Simulation summary

At the PBEsol level, a neutral O monovacancy (V_O) (site 1 of 4) in CdZnW2O8 (space group P2) (calculated in a cell of 24 atoms) shows an average displacement of first-nearest-neighbor atoms away from the defect site of -0.219 angstrom and a largest displacement of a host atom of 0.856 angstrom.
According to PBE, SnGeSc4Te8 (space group C222) has a mean nearest-neighbour (NN) distance of tin for a coordination number of 6 of 3.076 angstrom.
According to PBEsol, the neutral F interstitial (F_i) in hexagonal La2O3 (calculated in a cell of 30 atoms) (remark: doubtful: the moment doesn't fit the electron count, so bands are partly filled on this k-mesh) has a net spin magnetisation per cell of 0.865 μ_B and a largest local spin magnetic moment μ_spin of 0.060 μ_B.
At the r2SCAN0+D4 level, Cu2AlGaSe4 (space group I-4) shows a computed max. energy gap near EF of 2.510 eV and a computed energy gap between occupied and unoccupied states of 2.510 eV. As measured, CuAl0.5Ga0.5Se2 (alloy) has a band gap of 2.21 eV (single crystal, 10 K, from A exciton series, wavelength-modulated reflectivity).
According to LAK, ordered Mg0.25Zn0.75Cl2 (space group P1) has a directional harmonic mean hole mass ⟨1/mh*⟩⁻¹ of 1.445 m_0.
According to MACE-MPA-0 (machine-learned potential), Ti12Al3InN4 (space group Im-3m) (remark: doubtful: the cell and its end members may not have kept one structure) has an E_mix (ref. Ti3AlN and Ti3InN, both Pm-3m) of 1.760 meV per atom.
According to vdW-DF-cx, a Sb atom occupying a S lattice site (Sb_S) (site 4 of 4) in ordered W0.5Mo0.5S2 (space group R3m) (site fraction 1/16) (remark: doubtful: it includes the strain energy of another functional's geometry) has a substitutional energy of 2.9 eV.
According to r²SCAN, a Pb atom occupying a Zr lattice site (Pb_Zr) in ordered Hf0.5Zr0.5N (space group P4/mmm) (+1% equibiaxial strain parallel to (001), Pb doping level 12.5%) has a N(E) within ~0.4 eV of EF of 0.289 states/eV per atom.
At the PBE level, a B atom occupying a C lattice site (B_C) in Si2CGe (space group R3m) (site fraction 1/7) shows an a-axis lattice constant of 3.468 angstrom, a unit cell dimension c of 17.96 angstrom, an average nearest-neighbor distance at the 4-coordinate dopant site of 2.083 angstrom and a change in average atomic volume of 1.141 %.
According to r2SCAN+D3(BJ), a two-dimensional crystal of AuBr (space group P4_2/ncm) (4 layers thick) has a CBM depth below vacuum of 3.6 eV.
According to PBE, a two-dimensional crystal of BiSbS3 has a valence band maximum below the vacuum level of 5.9 eV.
According to revPBE, the (010) surface of Y2AlSnSi2 (space group C2/m) (8.3 Å film) has a surface energy per unit area of 0.8 J/m^2.
At the LDA level, a P atom occupying an O lattice site (P_O) (next to 2 Al and 2 Lu) in LuAlO3 (space group R32) (P doping level: 4.17%) shows a net spin magnetisation per cell of 0.999 μ_B and a largest local spin magnetic moment μ_spin of 0.251 μ_B.
According to revPBE, HfWO5 (space group Pm) (remark: doubtful: the average over energy may be far from the value at the Fermi level itself, and can even change the other way) has a N(E) within ~0.4 eV of EF of 0.021 states/eV per atom.
According to LDA, a CaMgO4(001) slab (space group P2_1/c) (5.2-Å-thick slab) has a CBM depth below vacuum of 1.9 eV.
According to PBEsol, an As atom occupying a Ge lattice site (As_Ge) in ordered TiGe0.5Si1.5 (space group C222_1) (site fraction 1/4) has a N(E) within ~0.4 eV of EF of 0.324 states/eV per atom.
According to PET-MAD-S 1.6 (machine-learned potential), a neutral Se monovacancy (V_Se) (site 3 of 4) in 4Ha-NbSe2 (36-atom simulation cell, Se-rich chemical potentials) (remark: doubtful: it includes the strain energy of another functional's geometry) has a formation energy E_f of 2.7 eV.
According to RPBE, a C40 VSi2(0001) slab (space group P6_222) (8.5-Å-thick slab) has a N(E) within ~0.2 eV of EF of 0.540 states/eV per atom, a near-EF spin polarization of -11.27 % and a largest local spin magnetic moment μ_spin of 1.141 μ_B.
At the PBEsol level, a Li3Cd(110) slab (space group Fm-3m) (7.0-Å-thick slab) shows a work function φ of 3.5 eV.
According to HSE06+D3(BJ), an In atom occupying a Sn lattice site (In_Sn) (site 2 of 2) in MgCdSn2O6 (space group R3) (In doping level: 25%) (remark: doubtful) has a computed max. energy gap near EF of 2.833 eV, a net spin magnetisation per cell of 0.999 μ_B and a largest local spin magnetic moment μ_spin of 0.167 μ_B.
At the LDA level, a sheet of ZrTiSe4 (space group P2/m) (1 layer) (remark: doubtful) shows a work function φ of 5.4 eV.
At the LDA level, a two-dimensional crystal of In2NCl (space group Pmn2_1) (1-layer slab) shows a computed Eg of 1.0 eV.
According to PBEsol, a HfZr2N3(001) slab (space group I4/mmm) (6.8-Å-thick slab) has a N(E) within ~0.2 eV of EF of 0.325 states/eV per atom.
At the PBE level, beta-CsCl shows a mean atomic volume of 44 A^3/atom. Experiment gives it a volume of 43.24 Å³/atom (diffraction).
According to r²SCAN, a C atom occupying a N lattice site (C_N) (6-fold site) in LaTaN2O (space group Fmmm) (site fraction 1/12) (remark: doubtful: the moment doesn't fit the electron count, so bands are partly filled on this k-mesh) has a net spin magnetisation per cell of 0.875 μ_B and a largest local spin magnetic moment μ_spin of 0.253 μ_B.
At the PBE level, a Li2HCl(11-20) slab (space group R-3m) (11.6-Å-thick slab) shows a valence band maximum below the vacuum level of 5.6 eV.
At the SCAN level, ordered W0.5Mo0.5Te2 (space group P2_1/m) shows a N(E) within ~0.4 eV of EF of 0.282 states/eV per atom.
According to PBE, a S atom occupying an O lattice site (S_O) (site 2 of 2) in SiO2 (space group P6_322) (site fraction 1/24) has a computed max. energy gap near EF of 4.197 eV and a computed energy gap between occupied and unoccupied states of 4.197 eV. In experiments on undoped SiO2 (P3121), the band gap is 8.6 eV (XPS valence edge plus core-level electron energy loss onset).
According to RPBE, the (11-20) surface of SrCdSnH2 (space group P3m1) (9.5 Å film) has a CBM depth below vacuum of 3.2 eV.
At the SevenNet-0 (machine-learned potential) level, a C atom occupying a N lattice site (C_N) (site 2 of 2) in beta-Si3N4 (site fraction 1/24) shows a substitutional energy of 3.6 eV.
According to PBE, an ordered PbS0.75Se0.25(10-10) slab (space group R-3m) (3.7-Å-thick slab) has a CBM depth below vacuum of 3.6 eV.
At the MACE-MPA-0 (machine-learned potential) level, an ordered Ta0.6Nb0.4(001) slab (space group C2/m) (5.1-Å-thick slab) shows a surface energy per unit area of 2.3 J/m^2.